First-principles data

Formula; Symmetry; Theory; Result; experimental value
tetragonal Ge1 Li1; I4_1/a; HSE06; atomic volume 17.1 Å³ per atom; volume = 17.23 Å³/atom (293 K, diffraction)
monoclinic B2 Na2 Se7; C2/c; r²SCAN+rVV10; "ρ 4.03 g cm⁻³; E_compound − E_competing phases -17 meV per atom; crystal binding energy relative to isolated atoms 3.57 eV per atom"; -
wolframite-type ScTaO4; P2/c; r2SCAN; "frequency of the highest optical mode at q = 0 neglecting LO–TO splitting 831 cm⁻¹; dominant Raman peak position (120–400 cm⁻¹ window) 370 cm⁻¹; Raman scattering efficiency of the strongest peak in the 120–400 cm⁻¹ range 142.8 10⁻⁹ per cm and steradian; combined scattering efficiency of all Raman peaks from 120 to 400 cm⁻¹ (longitudinal optical phonons omitted) 359.0 10⁻⁹ per cm and steradian; integrated intensity of the strongest Raman peak between 120 and 400 cm⁻¹ relative to the whole spectrum 14 %"; -
normal spinel Mg2TiO4; Fd-3m; r2SCAN; electronic dielectric permittivity εel (r2SCAN meta-GGA) 3.56; -